First-principles data

| Formula | Space group | System | Functional | Remark | Result | experiment |
|---|---|---|---|---|---|---|
| Hf(NH)I$_2$* → HfNI$_2$* + H* on Hf/N-terminated HfN(100) | - | - | RPBE//rev-vdW-DF2 | the program warned about an electronic state; the barrier may be too low, as DFT didn't follow the whole path | activation barrier relative to the adsorbed reactant 1.01 eV | - |
| otherwise H-covered Si(110) | - | reaction SiH2Br2(g) → SiH2Br* + Br* (dissociative adsorption) at two bonded surface atoms (bare Si and bare Si), 1.25 nm² cell | transition-state theory on rev-vdW-DF2//r2SCAN+rVV10 | r2SCAN+rVV10 missed its lab check on barriers | base-10 logarithm of the forward reaction rate (s⁻¹ per vacant site) for the gaseous reactant at 1 Torr and 400 °C 3.8; base-10 logarithm of the forward reaction rate (s⁻¹ per vacant site) for the gaseous reactant at 1 Torr and 600 °C 3.1; base-10 logarithm of the forward reaction rate (s⁻¹ per vacant site) for the gaseous reactant at 1 Torr and 800 °C 2.7; base-10 logarithm of the forward reaction rate (s⁻¹ per vacant site) for the gaseous reactant at 1 Torr and 1000 °C 2.5 | - |
| reaction Ti(CH3CH(CH3)O)4* + H* → Ti(CH3CH(CH3)O)3* + CH3CH(CH3)OH* on Si-terminated C54-TiSi2(111) | - | - | RPBE//rev-vdW-DF2 | this method puts whole depositions too far uphill | reaction energy relative to isolated adsorbed species, without coadsorbate interactions 0.10 eV | - |
| isolated Na atom on a suspended pristine 1H-MoTe$_2$ monolayer | - | - | rev-vdW-DF2 on r2SCAN+rVV10 geometries | the same calculation in r2SCAN+rVV10 missed its lab check | E$_b$ at the lowest-energy site, relative to the free atom (positive = bound) 0.83 eV; E$_{TS}$ (through-sheet penetration, free atom = 0) 2.69 eV | - |
| amorphous multicomponent oxide with In, Ga and Zn cations in a mole ratio of 5:1:6 | - | O atom (neighbours In at 2.07 Å (which has 5 O), In at 2.07 Å (5 O), In at 2.12 Å (5 O); 2.74 Å from the defect) at an O vacancy (charge +2; the missing O was bonded to 1 In, 1 Ga and 1 Zn; nearest metals Zn at 2.4 Å, Ga at 2.7 Å, In at 2.8 Å, Zn at 3.2 Å and Zn at 3.3 Å) | r2SCAN with a full core hole | such values missed their lab check; a learned potential made the glass | defect-induced shift of the same atom's O K-edge onset -0.16 eV; O K-edge XANES centroid shift (same atom, with defect minus without) 0.17 eV | - |
| InGaZnO$_4$ in the amorphous state | - | Ga atom (bonded to 4 O and 1 H; to 4 O without the defect; 1.95 Å from the defect) at interstitial H (charge -1; as H on metal; nearest metals In at 1.9 Å, Ga at 2.0 Å, Zn at 2.6 Å, Ga at 3.1 Å and Zn at 3.4 Å) | HSE06 on r2SCAN geometries | such values missed their lab check; a learned potential made the glass; usually not the lowest form at this charge | gallium-71 quadrupolar coupling C_Q 12.4 MHz | - |
| Pca2_1 Hf$_{0.5}$Zr$_{0.5}$O$_2$ (011) slab in vacuum (8 cation layers) | - | spontaneous polarization along c, Hf and Zr on alternating atomic planes, positive surface decorated with F⁻ and negative surface with H⁺, each at 1 per 37 Å² | r2SCAN+rVV10 | not checked against measurements | mean d(M–O_2c) at the P⁻ surface 2.06 Å; average net Bader charge of O with 2 cation neighbors at the P− surface -1.32 e; mean d(M–O_3c) at the P⁻ surface 2.12 Å; average net Bader charge of O with 3 cation neighbors at the P− surface -1.32 e; mean distance from OH to its 2 neighboring cations at the surface with negative polarization charge 2.21 Å; mean q$_{Bader}$ of OH bound to 2 cations (P− surface) -0.71 e | - |
| isolated slab of 6 cation layers cleaved from bulk rutile GeO$_2$ (P42/mnm) along the (001) plane | - | clean slab | HSE06 on r2SCAN+rVV10 geometries | not checked against measurements | surface energy per unit area (mean of both faces) 2.10 J/m²; relative energy with respect to the bulk rutile phase (P42/mnm) 845.6 meV per cation; magnitude of the vacuum-level step across the film 0.00 eV | - |
| iron-doped ZrO$_2$ in the polar Pca2_1 phase, Fe on 12.5% of cation sites with compensating V_O on 3.12% of O sites | - | unstressed, disorder represented by a single Zr$_{28}$Fe$_4$O$_{62}$ quasirandom cell | HSE06 on r2SCAN+rVV10 geometries | not checked against measurements | calculated electronic band gap (counting any defect levels) 3.60 eV | - |
| amorphous In-Ga-Zn oxide (In:Ga:Zn = 2:2:1) | - | O atom (of a hydroxyl; neighbours In at 2.23 Å (which has 6 O), In at 2.25 Å (6 O); H at 0.986 Å; 0.99 Å from the defect) at interstitial H (charge -1; as a hydroxyl; nearest metals Ga at 2.3 Å, In at 2.6 Å, In at 2.7 Å, Ga at 2.7 Å and In at 2.9 Å) | r2SCAN ΔSCF | a learned potential made the glass; the structure isn't a minimum in HSE06; metals trap two of the electrons, and in HSE06 such forms are almost never as stable as charge +1; without the cell's charged background, about 0.2 eV higher per unit of positive charge | O 1s XPS binding energy shift vs. the mean over O atoms in the defect-free film 0.11 eV | - |
| sapphire (alumina) | - | Ca$_{Al}$, net magnetization 1 μB (q = 0), 0 μB (q = -1) | HSE | from an extrapolated curve; such barriers missed their lab check, and real ones can be far lower | classical hole-capture energy barrier from the crossing of the configuration-coordinate curves, initial charge -1 0.00 eV; non-radiative hole-capture barrier by Marcus theory, starting from charge state -1 0.03 eV | - |
| fluorine-on-oxygen substitutional defect in amorphous indium-gallium-zinc oxide (In:Ga:Zn molar ratio of 1:1:4) | - | site-averaged | HISS | a learned potential made the glass; not checked against measurements; the sites that gave a value needn't be typical | reaction energy E$_r$ for occupying the vacant O site from ½F$_2$ (charge state going from 0 to +1, electron chemical potential at the CBM, negative if downhill) -4.43 eV; reaction energy E$_r$ for occupying the vacant O site from ½F$_2$ (charge state going from +2 to +1, electron chemical potential at the CBM, negative if downhill) -5.47 eV | - |
| zinc-blende copper(I) chloride | - | - | rev-vdW-DF2 | has imaginary modes | average volume per atom 19.5 Å3/atom | volume = 19.90 Å³/atom (diffraction) |
| Cl adatom overlayer on Pt(111) | - | lateral cell area: 1.29 nm² | rev-vdW-DF2 | - | E$_{form}$ per adsorbate (mean, 10.1 nm⁻², Cl$_2$(g) reference) -1.06 eV; E$_{form}$ per adsorbate (mean, 10.9 nm⁻², Cl$_2$(g) reference) -0.97 eV; E$_{form}$ per adsorbate (mean, 14.8 nm⁻², Cl$_2$(g) reference) -0.49 eV | - |
| Heusler LuNi$_2$Sn | Fm$\bar{3}$m, #225 | - | PBEsol + Boltzmann transport with electron-phonon scattering | the same calculation in r2SCAN missed its lab check on Hall coefficients for a constant mean free path | ordinary Hall coefficient for ω$_{cτ}$ ≪ 1 at 295 K (R$_H$ < 0 for electrons) 3.60 ×10⁻¹⁰ m³/C; phonon-limited μ$_H$(295 K) 8.9 cm²/Vs | - |
| uncovered (110) face of tungsten | - | O atom (in C2H5O; bonded to C, and to W of the surface) of reacted Si(OEt)4 (split into C6H15O3Si (on W) and C2H5O (on W)), surface concentration Γ = 0.88 nm⁻² | PBEsol ΔSCF on r2SCAN+rVV10 geometries | not checked against measurements; other products may be lower | core-level O 1s binding-energy shift (relative to O bonded to C and Si in gaseous Si(OEt)4, after adding the adsorbate-free surface's work function) -1.50 eV | - |
| zinc-blende AlAs | F-43m | O on As's site, charge -1, O relaxed off the site | r²SCAN | - | on-site IFC of O (softest axis) 4.5 eV/Å²; on-site force constant of O along the intermediate principal axis 9.0 eV/Å²; on-site spring constant k$_{max}$ of oxygen in the direction of greatest stiffness 17.2 eV/Å² | - |
| amorphous multicomponent oxide with In, Ga and Zn cations in a mole ratio of 2:1:2 | - | In atom (bonded to 6 O; to 4 O without the defect; 3.13 Å from the defect) at an O vacancy (charge +2; the missing O was bonded to 1 In, 1 Ga and 1 Zn; nearest metals Zn at 2.3 Å, Ga at 2.7 Å, In at 3.0 Å, In at 3.1 Å and Ga at 3.4 Å) | LAK on r2SCAN geometries | such values missed their lab check, which had only other elements; a learned potential made the glass | ¹¹⁵In quadrupolar coupling constant C_Q -194 MHz | - |
| lithium and niobium co-doped GaN, hexagonal BN-like polymorph with planarity enforced, 12.5% and 12.5% of cation sites respectively | - | unstressed, disorder represented by a single Ga$_{36}$Li$_6$Nb$_6$N$_{48}$ quasirandom cell | HSE06 on r2SCAN+rVV10 geometries | not checked against measurements | ΔE vs. wurtzite (B4) 200.7 meV per formula unit | - |
| uncovered (0001) face of ruthenium | - | band of the C-H stretch of CH3 bonded to N (the highest in wavenumber of 5 such; one mode per cell) at the reacting site after the step Hf(NMe2)4 → Hf(NMe2)3* + NMe2*, A$_{cell}$ = 1.0 nm² | r2SCAN+rVV10 | not checked against measurements; the product may have lower forms | infrared intensity I$_⊥$ (per cell, field perpendicular to the surface plane) 1.6 km/mol | - |
| NF$_3$ on hydroxylated wz-ZnO(10$\bar{1}$0) (3.0 terminal OH, 3.0 bridging OH, 3.0 H$_2$O per nm²) | - | 0.75 intact molecules per nm² | r2SCAN+rVV10 | at best metastable, as a reacted form is lower in r2SCAN+rVV10 | net atoms-in-molecules (Bader) charge on the adsorbate -0.02 e; adsorbate-induced shift of the vacuum level 0.03 eV | - |
| dizirconium silicide (Zr$_2$Si) | I4/mcm, #140 | 0.2 atomic percent excess silicon | r2SCAN + transition-state theory with r2SCAN vibrations | this method missed its lab check on diffusion in compounds; a lower path may exist | E$_a$(D$_f$.u., ⊥ c, 300 °C) for net transport of whole formula units, non-tracer 4.67 eV; lg(D$_{⊥c}$/(cm²/s)) for net, non-tracer transport of complete formula units, T = 100 °C -64.1; lg(D$_{⊥c}$/(cm²/s)) for net, non-tracer transport of complete formula units, T = 300 °C -42.5; lg(D$_{⊥c}$/(cm²/s)) for net, non-tracer transport of complete formula units, T = 400 °C -36.4; D$_0$,⟂c(formula unit), net transport, not tracer 0.03 cm²/s; basal-plane activation volume for net diffusive transport of whole formula units (not tracer diffusion) 1.09 atomic volumes | - |
| bare (110) face of RuAl | - | surface Ru atom (bonded to 6 Al and 4 Ru, and to C and O of the adsorbate; 0.1 Å above the adsorbate-free surface's top heavy atom) beside intact adsorbed EtCOOH, surface concentration Γ = 1.00 nm⁻² | r2SCAN ΔSCF on r2SCAN+rVV10 geometries | its lab check passed, but had no case like this; its calibration, in a metal, may not carry over | Ru 3d5/2 core-level binding energy relative to E$_F$ (calibrated against one experimental peak) 279.15 eV | - |
| reaction Rh(MeCp)(chd)* + O* → Rh(chd)* + cyclo[C(CH3)(O)CHCHCHCH]* on Rh(211) | - | chd: 1,3-cyclohexadiene | harmonic transition-state theory on rev-vdW-DF2 | this method missed its lab check on barriers; the barrier may be too low, as DFT didn't follow the whole path; only an estimate, as no saddle converged | log₁₀(k$_1$/s⁻¹), forward step, per site with θ = 1 for each adsorbed reactant, T = 200 °C 0.3; log₁₀(k$_1$/s⁻¹), forward step, per site with θ = 1 for each adsorbed reactant, T = 300 °C 2.5; log₁₀(k$_1$/s⁻¹), forward step, per site with θ = 1 for each adsorbed reactant, T = 400 °C 4.1; log10 of the reverse rate coefficient in s⁻¹ per surface site at 300 °C, for unit coverages of the reacting species -5.9 | - |